Computed values

compound; space group; expt.; functional; result
As₂CaMn; P2₁/m; -; DFT (r2SCAN); "mass per unit volume 4.78 g/cm^3; energy relative to competing phases 1 meV per atom; E_coh 3.67 eV/atom; electronic density of states at the Fermi level N(E_F) 0.06 per eV per atom"
AgTe₂; P4̄2₁m; -; DFT (r2SCAN); magnetic moment 0.0 μ_B/atom
Ba₂GaGeZn₂; P6̄m2; -; DFT (r2SCAN); E_f -0.5 eV/atom
Mo₂O₆W; P3̄1m; -; DFT (r2SCAN); "max. atomic moment 0.80 μ_B; magnetisation μ_0M 0.00 T; energy by which FM order is favored over the best competing order -32 meV per magnetic atom"
CaH₅MgRh; P4/nmm; -; DFT (r2SCAN); energy relative to competing phases -1 meV per atom
Cl₃Cs₃I₆Sb₂; C2/c; -; HSEsol; calculated band gap 2.2 eV
Li₃S₄Sb; I4̄2m; -; hybrid DFT (HSE06); "calculated direct gap E_g^dir 3.44 eV; mass per unit volume 2.58 g/cm^3; energy relative to competing phases 5 meV per atom"
HfS₃Tl₂; C2/m; -; DFT (r2SCAN); "mass per unit volume 7.36 g/cm^3; energy relative to competing phases 47 meV per atom; E_coh 4.36 eV/atom"
BaMnO₆Si₂; C2/c; -; r2SCAN+U; "mass per unit volume 4.46 g/cm^3; energy relative to competing phases 25 meV per atom"
Be₃ZnZr₂; P6₃/mmc; -; DFT (r2SCAN); volume per atom 14 Å3/atom
F₆LuNa₃; R3̄; -; DFT (r2SCAN); "mass per unit volume 4.04 g/cm^3; energy relative to competing phases 55 meV per atom; E_coh 4.78 eV/atom"
BaGdAuTe3; Cmcm; -; DFT (PBE); volume per atom 33 Å3/atom
Fe₂K₂O₅Pd; R32; -; DFT (r2SCAN); E_f -1.5 eV/atom
CsI₃Ni; P6₃/mmc; optical gap = 1.47 eV (powder, diffuse reflectance); DFT (PBE); calculated band gap 0.8 eV
Be₂Co₃P; P2₁2₁2₁; -; DFT (r2SCAN); "max. atomic moment 1.07 μ_B; magnetisation μ_0M 0.44 T; magnitude of the spin polarization at the Fermi level 41 %; energy by which FM order is favored over the best competing order 18 meV per magnetic atom"
Ga₃Hf₂; Fdd2; -; DFT (r2SCAN); E_f -0.6 eV/atom
chalcopyrite-type CuFeSe₂; -; density = 5.45 g/cm³ (eskebornite, X-ray density); DFT (r2SCAN); "mass per unit volume 5.46 g/cm^3; energy relative to competing phases 29 meV per atom; E_coh 3.76 eV/atom"
Al₂MnO₅; C2/m; -; r2SCAN+U; E_f -2.7 eV/atom
RbLiBeO2; Pbcm; -; r2SCAN+rVV10; magnetic moment 0.0 μ_B/atom
B₂SbTi₂; P6̄m2; -; DFT (PBE); magnetic moment 0.0 μ_B/atom
MoNa₂O₄; Pc; MoNa2O4 (Fd-3m): volume = 13.50 Å³/atom (298 K, diffraction); DFT (r2SCAN); volume per atom 19 Å3/atom
CdF₆Pb₂; Immm; -; DFT (r2SCAN); "mass per unit volume 7.49 g/cm^3; energy relative to competing phases 13 meV per atom; E_coh 3.85 eV/atom"
Fe₆P₂Si; P6̄2m; -; DFT (PBE); E_f -0.4 eV/atom
ClLuO; Pmmn; ClLuO (phase not stated): formation enthalpy = -227 kcal/mol (298 K); hybrid DFT (HSE06); E_f -3.2 eV/atom